Computed values

crystal & space group & experimental value & theory & remark & E_form [eV atom⁻¹] \\
\hline
YAuTe2 & R-3m & - & PET-OMAD-S (machine-learned potential) & - & -0.71 \\
orthorhombic MgCaZn3O5 & #44 & - & r2SCAN & - & -2.10 \\
Ti3Cu2Al & P4/mmm & - & r²SCAN-L & - & -0.18 \\
hexagonal molybdenum ditelluride & #186 & MoTe2 (P21/m): formation enthalpy = -84 kJ/mol (powder, 298.15 K, quoted from O'Hare and Hope) & rVV10 & - & -0.17 \\
Rh2CdZn3 & Cmmm & - & PBEsol & - & -0.28 \\
rhombohedral CdGa4P4Se & #160 & - & BEEF-vdW & - & -0.42 \\
tetragonal RbGaO2 & #122 & - & HSE06 & - & -1.90 \\
tetragonal La5YAu4Zn2 & #107 & - & LDA & doubtful: it includes the strain energy of another functional's geometry & -0.57 \\
trigonal HfPt2SSe5 & #156 & - & rVV10 & - & -0.67 \\
triclinic KNaI2Cl4 & #2 & - & LDA & doubtful: it includes the strain energy of another functional's geometry & -1.27 \\
cubic Ta3InB & #221 & - & PBEsol & - & 0.02 \\
orthorhombic Rb2AuCl & #63 & - & r²SCAN+SOC & - & -1.25 \\
cubic Ga3Sn & #221 & - & PET-OMat-S (machine-learned potential) & - & 0.04 \\
monoclinic Y4N2Br3Cl3 & #8 & - & r2SCAN & - & -2.34 \\
monoclinic Co2FeCu7 & #6 & - & PBEsol & - & 0.07 \\
hexagonal Sc3Ru3BP2 & #189 & - & PBEsol & - & -1.12 \\